Task: estimate the r²SCAN result for MnRu2Zn (Fm-3m, No. 225) (remark: not the ground state; doubtful).
Answer: elastic tensor component C12 169.2 GPa, elastic tensor component C44 141.5 GPa, largest atomic spin magnetic moment 3.329 μB, VRH Poisson's ratio 0.311, longitudinal acoustic velocity (polycrystalline average) 5.521 km s⁻¹ and isotropic aggregate V_S 2.890 km s⁻¹

Q: What does PBEsol give for FeCu3 (I4/mmm, No. 139)?
A: The elastic tensor component C12 is 133.6 GPa, the elastic tensor component C13 is 155.0 GPa, the elastic tensor component C33 is 200.6 GPa, the elastic tensor component C44 is 112.8 GPa, the largest atomic spin magnetic moment is 2.686 μB and the VRH Poisson's ratio is 0.332.

Q: What does PBEsol give for YPt2Ni (P4/mmm, No. 123)?
A: The elastic tensor component C12 is 138.4 GPa, the elastic tensor component C13 is 137.1 GPa, the elastic tensor component C33 is 265.2 GPa, the elastic tensor component C44 is 91.05 GPa, the largest atomic spin magnetic moment is 0.284 μB and the VRH Poisson's ratio is 0.304.

Q: What does optB86b-vdW give for Cr3Si (Fm-3m)?
A: The elastic tensor component C12 is 179.3 GPa, the elastic tensor component C44 is 124.8 GPa, the largest atomic spin magnetic moment is 0.631 μB, the VRH Poisson's ratio is 0.320, the longitudinal acoustic velocity (polycrystalline average) is 7.014 km s⁻¹ and the isotropic aggregate V_S is 3.608 km s⁻¹.
In experiments on Cr3Si (Pm-3n), the Poisson's ratio is 0.286.

Task: estimate the PBEsol result for MnIrCoGe (F-43m, No. 216).
Answer: elastic tensor component C12 207.7 GPa, elastic tensor component C44 109.5 GPa, largest atomic spin magnetic moment 3.292 μB, VRH Poisson's ratio 0.357, longitudinal acoustic velocity (polycrystalline average) 5.197 km s⁻¹ and isotropic aggregate V_S 2.448 km s⁻¹

Q: What does r²SCAN give for MoMn2Ga (Fm-3m, No. 225) (remark: doubtful)?
A: The elastic tensor component C12 is 119.9 GPa, the elastic tensor component C44 is 109.2 GPa, the largest atomic spin magnetic moment is 3.490 μB and the VRH Poisson's ratio is 0.323.

Task: estimate the LDA result for FeNiCu2 (I-4m2, No. 119).
Answer: elastic tensor component C12 184.7 GPa, elastic tensor component C13 183.8 GPa, elastic tensor component C33 267.5 GPa, elastic tensor component C44 121.4 GPa, largest atomic spin magnetic moment 2.591 μB and MCA energy (positive for easy-axis anisotropy) -0.044 meV atom⁻¹

Q: What does PBEsol give for Hf4FeZn3 (P4/mmm, No. 123) (magnetic ordering: ferromagnetic)?
A: The elastic tensor component C12 is 108.8 GPa, the elastic tensor component C13 is 114.4 GPa, the elastic tensor component C33 is 163.4 GPa, the elastic tensor component C44 is 61.94 GPa, the VRH Poisson's ratio is 0.333 and the longitudinal acoustic velocity (polycrystalline average) is 4.109 km s⁻¹.

Q: What does PBEsol give for Heusler Co2MnGa?
A: The elastic tensor component C12 is 194.1 GPa, the elastic tensor component C44 is 159.8 GPa, the largest atomic spin magnetic moment is 2.574 μB, the VRH Poisson's ratio is 0.314, the longitudinal acoustic velocity (polycrystalline average) is 6.255 km s⁻¹ and the isotropic aggregate V_S is 3.257 km s⁻¹.
Measurements on it find an ordered moment of 3 μB (L21, for Mn).

Q: What does r²SCAN give for TiMn2Ga (Fm-3m, No. 225) (using the TiRu2Ga cell parameters) (remark: doubtful)?
A: The elastic tensor component C12 is 71.00 GPa, the elastic tensor component C44 is 96.31 GPa, the largest atomic spin magnetic moment is 3.153 μB, the VRH Poisson's ratio is 0.229, the longitudinal acoustic velocity (polycrystalline average) is 5.024 km s⁻¹ and the isotropic aggregate V_S is 2.979 km s⁻¹.

Q: What does r²SCAN give for CrAu3 (Pm-3m, No. 221)?
A: The elastic tensor component C12 is 126.9 GPa, the elastic tensor component C44 is 32.34 GPa, the largest atomic spin magnetic moment is 4.074 μB, the element-resolved orbital moment for the most magnetic element is -0.025 μB, the VRH Poisson's ratio is 0.415 and the longitudinal acoustic velocity (polycrystalline average) is 3.312 km s⁻¹.

Task: estimate the LDA result for Co (Fm-3m, No. 225).
Answer: elastic tensor component C12 212.2 GPa, elastic tensor component C44 181.7 GPa, largest atomic spin magnetic moment 1.554 μB, VRH Poisson's ratio 0.292, longitudinal acoustic velocity (polycrystalline average) 6.654 km s⁻¹ and isotropic aggregate V_S 3.606 km s⁻¹
In experiments on it, the C12 is 160 GPa (298 K), the C44 is 92 GPa (298 K) and the Poisson's ratio is 0.337 (β (fcc), 298 K). In experiments on Co (P63/mmc), the longitudinal speed of sound is 5.73 km/s (298 K) and the transverse speed of sound is 3000 m/s, or 3 km/s. In experiments on Co (cubic close-packed (fcc), nanocrystalline, Fm-3m), the ordered moment is 1.8 μB (film, 21.6 nm, for Co, 300 K, SQUID magnetometry).